YSc2AlN4 (I-4m2) (-1.5% biaxial strain in the (001) plane) was studied in PET-OMat-S (machine-learned potential), where its volume equals 11.6 Å³/atom.
Within PBEsol, AgCdInSb$_{2}$ (Cmc2$_{1}$) (+2% biaxial strain in the (001) plane) is found to have a density of states within about 0.2 eV of the Fermi level of 0.401 states/eV per atom.
Within PBEsol, InAlAsBi (R3m) is found to have a density of 5.915 g/cm³, a mean distance to the nearest neighbour of 2.576 Å, a lattice constant a of 4.398 Å, a lattice constant c of 21.41 Å and a mean distance from the Bi site to its 4 nearest neighbours of 2.756 Å.
CoNi$_{5}$O$_{6}$ (P$\bar{3}$m1) (+2.4% biaxial strain in the (0001) plane) was studied in rigid-ion Morse (force field), where its energy relative to the unstrained cell equals 11.86 meV/atom and its mean in-plane stress, positive in tension equals 8.226 GPa.
CdHgSe$_{2}$ (P$\bar{4}$m2) was studied in MS2 (remark: doubtful: the gap is so narrow that the bands may be crossed or inverted), where its theoretical smallest direct gap equals 0.029 eV.
Within PET-OMAD-S (machine-learned potential), Ca3AsPO8 (R3m) (+3% uniaxial strain along [11-20]) is found to have a volume of 12.2 Å³/atom.
Mg4SnZnO6 (P2/m) (at 6 GPa) was studied in PBE+D3(BJ), where its theoretical smallest direct gap equals 1.166 eV.
Within SevenNet-l3i5+D3(BJ) (machine-learned potential), Sr$_{4}$As$_{2}$O (I4/mmm) is found to have an energy of formation of -1.68 eV/atom.
TaPbSe$_{2}$ (P$\bar{6}$m2) (at 1 GPa) was studied in PET-MAD-S 1.6 (machine-learned potential), where its volume equals 24.4 Å³/atom. Experiment gives TaPbSe2 (P-6m2) at ambient pressure a volume of 23.96 Å³/atom (diffraction).
Within PBE, Ni$_{2}$PAs (Amm2) (Amm2 order with 39% unlike pairs) is found to have a density of states within about 0.4 eV of the Fermi level of 0.528 states/eV per atom.
Within PBE+U, Ca$_{2}$ZrTiO$_{6}$ (I4/m) is found to have a volume of 12.5 Å³/atom.
K$_{2}$VW$_{5}$O$_{18}$ (Cmmm) was studied in PBE+U, where its volume equals 14.4 Å³/atom.
Within PBE, Li$_{2}$BaSrH$_{6}$ (P4/mmm) is found to have a volume of 12.0 Å³/atom.
Within r2SCAN, Zr$_{3}$Sc (Pm$\bar{3}$m) (on the lattice of CeZr3) is found to have a theoretical band gap of 0.00 eV.
GaN5O14 (I-4) (at 3 GPa) was studied in rev-vdW-DF2 (remark: doubtful), where its hole mass (harmonic mean over directions) equals 7.325 m_e.
Within SevenNet-0+D3(BJ) (machine-learned potential), MgCd$_{2}$ZnO$_{4}$ (P3m1) is found to have a bulk modulus of 108 GPa.
NiAs-type chromium(II) selenide (P6$_{3}$/mmc) was studied in HSE06 (remark: not the ground state), where its net moment equals 2.00 μB/atom.
Within r2SCAN, GeSi$_{3}$O$_{8}$ (P312) is found to have a density of 2.440 g/cm³, a mean distance to the nearest neighbour of 1.623 Å, a lattice constant a of 5.065 Å and a lattice constant c of 17.45 Å.
Within HSE06@PBE, HfSiC2 (R3m) (+1.5% biaxial strain in the (0001) plane) is found to have a theoretical band gap of 2.11 eV.
Within PBE+D3, GaAlP$_{2}$ (P3m1) (-1.5% uniaxial strain along [11-20]) is found to have a mean electron mass of 0.37 m_e.
Nb$_{3}$VC$_{2}$ (P3m1) (+2.4% shear strain between [0001] and [11-20]) was studied in PBE, where its lowest optical phonon at the zone centre (negative if imaginary) equals 42.03 cm⁻¹.
TaN (P-62m) was studied in PBE, where its lattice constant a equals 5.228 Å, its lattice constant c equals 2.924 Å, its density equals 14.03 g/cm³ and its mean distance to the nearest neighbour equals 2.094 Å. In experiments on TaN (P-62m), a = 5.185, c = 2.908 Å (ε, hexagonal, powder, Debye-Scherrer X-ray diffraction) and the density is 14.36 g/cm³ (hexagonal, theoretical (X-ray) density).
Within PBE, PZT 50/50 (Pb$_{2}$ZrTiO$_{6}$) (P4mm) (P4mm order with 67% unlike pairs) is found to have an energy relative to the I4mm order of -11.40 meV/atom.
ScNiO$_{3}$ (P4mm) was studied in LDA, where its energy of formation equals -2.15 eV/atom.
antimony(V) oxide (Sb$_{2}$O$_{5}$) (P2$_{1}$/c) (at 10 GPa) was studied in PBEsol, where its theoretical band gap equals 0.72 eV. Measurements on Sb2O5 (phase not stated) find a band gap of 3.0 eV (anodic passive film on the metal).
ScInO$_{2}$Se (P2/m) was studied in PET-OMAD-S (machine-learned potential), where its volume equals 16.6 Å³/atom.
Within MACE-MPA-0 (machine-learned potential), titanium dioxide-II (Pbcn) is found to have an energy of formation of -3.17 eV/atom. In experiments on TiO2 (rutile, P42/mnm), the formation enthalpy is -912.7 kJ/mol (298 K).
Within PBEsol, IrNi$_{7}$Si$_{8}$ (Cm) (+2% biaxial strain in the (001) plane) is found to have a density of states within about 0.4 eV of the Fermi level of 0.266 states/eV per atom, an energy relative to the unstrained cell of 9.095 meV/atom and a mean in-plane stress, positive in tension of 5.745 GPa.
Within r2SCAN, YLu$_{3}$Ni$_{4}$Sb$_{4}$ (P$\bar{4}$3m) (at 12 GPa) is found to have a lattice constant a of 6.058 Å, a density of 9.973 g/cm³, a mean distance to the nearest neighbour of 2.617 Å, a shortest distance from Lu to its first shell of neighbours of 2.617 Å, a longest distance from Lu to its first shell of neighbours of 2.617 Å and a change in volume of -8.983 %.
Within PBEsol, Y$_{3}$Sc$_{2}$InN$_{6}$ (Cm) is found to have an energy of formation of -1.57 eV/atom.
Within PBE, indium(III) telluride (In$_{2}$Te$_{3}$) (Imm2) (+3% uniaxial strain along [001]) is found to have a longest distance from Te to its first shell of neighbours of 2.897 Å and a mean transverse strain of -0.595 %.
Within r2SCAN, a 2D sheet of Al$_{5}$InTe$_{3}$Se$_{3}$ (+2% biaxial strain in its plane) (remark: doubtful) is found to have an ionization energy of 5.49 eV.